First-principles data

SrMnZnP (space group P4/nmm, No. 129) by DFT (PBEsol) => bulk modulus 63 GPa
IrPt3Cu2Al3 (space group Pmm2, No. 25) by DFT (PBEsol) => energy of formation -0.18 eV per atom
Cd2Sn2PSb3 (space group C2, No. 5), (001) in-plane biaxial strain of +2.4%, no out-of-plane cell relaxation by SOGGA => energy relative to the unstrained cell 11.19 meV/atom, mean in-plane stress, positive in tension 2.368 GPa
C30H18 (space group P21/c), at 4 GPa by r2SCAN+D3(BJ) => volume 7.8 Å³ per atom [expt.: C30H18 (P21/c) at ambient pressure: volume 9.30 Å³/atom (100 K, diffraction)]
stibnite Sb2S3, [001]–[010] shear strain: +0.75% by TM => mean electron mass 0.40 electron masses
CsSrBi (space group P4/nmm, No. 129) by HSEsol => mean electron mass 0.17 electron masses
HfVCr2N2 (space group Amm2, No. 38) by PBEsol+DMFT => largest lasting moment of a d shell in the paramagnet 0.776 μB, largest instantaneous moment of a d shell 2.117 μB, mass enhancement of the quasiparticles 1.715
CsK2I3 (space group P-3m1, No. 164) by hybrid DFT (HSE06) => density 3.279 g/cm³, mean distance to the nearest neighbour 3.645 Å, lattice constant a 5.198 Å, lattice constant c 12.81 Å, mean distance from the I site to its 6 nearest neighbours 3.686 Å
Ca4Ti3O10 (space group I4/mmm, No. 139), at p = 10 GPa by DFT (r2SCAN) => hole mass (harmonic mean over directions) 1.252 m_e
Mg2BiSbO6 (space group R-3, No. 148) by HSE06+BSE => binding energy of the lowest direct exciton 0.617 eV, energy of the lowest bright exciton 3.682 eV, onset of strong absorption (10 per μm) 3.504 eV, reflectance at 589 nm 15.29 %, refractive index at 589 nm 2.284
Ga5N4P (space group R3m, No. 160) by hybrid DFT (HSE06) => calculated band gap 0.00 eV
Rb2LaYO4 (space group P2/m, No. 10), in the unit cell of K2LaYO4 by hybrid DFT (HSE06) => calculated smallest direct gap 4.543 eV, median energy of the optical transitions 11.35 eV